DFT results

crystal, space group, case, method, remark, volume per atom [A^3/atom], observed
LiBi4Ta3O14, "C2/c, no. 15", -, MACE-MPA-0 (machine-learned potential), -, 14.0, -
ZrSnS2Se2, "Cm, no. 8", +1.5% biaxial strain in the (010) plane, PBEsol, -, 25.0, -
elemental nitrogen (N), "C2/m, no. 12", at 1.5 GPa, r²SCAN+D3(BJ), -, 16.3, -
K3BBi2, "C2/c, no. 15", -, HSE06, -, 39.4, -
Ag12Sn3Au, "Fmm2, no. 42", -, HSE06, -, 18.7, -
CsIrF6, "R-3m, no. 166", -, PBEsol, -, 18.3, -
CuMnGaS3, "P1, no. 1", spins parallel, WC, -, 19.3, -
MnNi10, "C2/m, no. 12", +3.6% uniaxial strain along [010], MEAM (force field), -, 11.2, -
ST12 germanium, -, +3% biaxial strain in the (100) plane, r²SCAN, -, 22.0, unstrained Ge (P43212): volume = 20.45 Å³/atom (diffraction)
Mn6CN2, "P-31m, no. 162", -, SOGGA, -, 9.3, -
Hg3BeS2Se2, "Cmm2, no. 35", -, PET-MAD-S 1.6 (machine-learned potential), -, 24.2, -
Co5NiSn6, "Cmmm, no. 65", -, PET-OMat-S (machine-learned potential), -, 15.7, -
CrFe2Rh, "I4/mmm, no. 139", -, PBEsol, doubtful, 11.8, -
ordered Hg0.75Zn0.25Se, "Amm2, no. 38", +1.5% biaxial strain in the (100) plane, PET-MAD-S 1.6 (machine-learned potential), -, 28.3, -
CaIr2In2, I4/mmm, +3% uniaxial strain along [001], SevenNet-0 (machine-learned potential), -, 22.2, -
C16H4Br4N4, P-1, -, r²SCAN+D4, -, 13.6, -
ordered Ge0.125Si0.875, "R-3m, no. 166", +2.4% biaxial strain in the (0001) plane, vdW-DF3-opt2, -, 23.1, -
Ge3ZnS4, "R-3m, no. 166", -, PET-MAD-S 1.6 (machine-learned potential), -, 18.9, -
AgVO3, R-3, -, LDA, -, 11.2, AgVO3 (C2/c): volume = 14.08 Å³/atom (diffraction)
ordered In0.75Ga0.25N, "P3m1, no. 156", -, PBEsol, -, 14.5, -
fluorite-type nickel disilicide, -, -1.5% biaxial strain in the (001) plane, PBEsol, -, 12.9, unstrained NiSi2 (Fm-3m): volume = 13.17 Å³/atom (diffraction)
CI3F, Pnma, at 6 GPa, PET-MAD-S 1.6+D3(BJ) (machine-learned potential), -, 24.3, -
Cu3Al, "P63/mmc, no. 194", -, EAM (force field), -, 13.2, -
Ni2Pd4Cu3Sn3, "P3m1, no. 156", at 4 GPa, PBEsol, -, 14.2, -
HfTiNi2Cu2In2, "P-4m2, no. 115", P-4m2 order with 67% unlike pairs, r²SCAN, -, 15.4, -
RbKMoCl4Br2, "C2, no. 5", +2.4% uniaxial strain along [001], MACE-MPA-0 (machine-learned potential), -, 32.1, -
CuPS3, P42/mnm, at 1 GPa, GAM, -, 21.7, -
V2WAl, "P42/mmc, no. 131", -, r²SCAN, -, 14.3, -
Mg5Y3, "I4/mmm, no. 139", -, r²SCAN, -, 26.2, -
VNi5As, "P4/mmm, no. 123", -, vdW-DF2, -, 13.4, -
Mg5Au3, "Cmmm, no. 65", -, PET-MAD-S 1.6 (machine-learned potential), -, 18.4, -
MgTaAg6, "P4/mmm, no. 123", -, HSE06, -, 17.8, -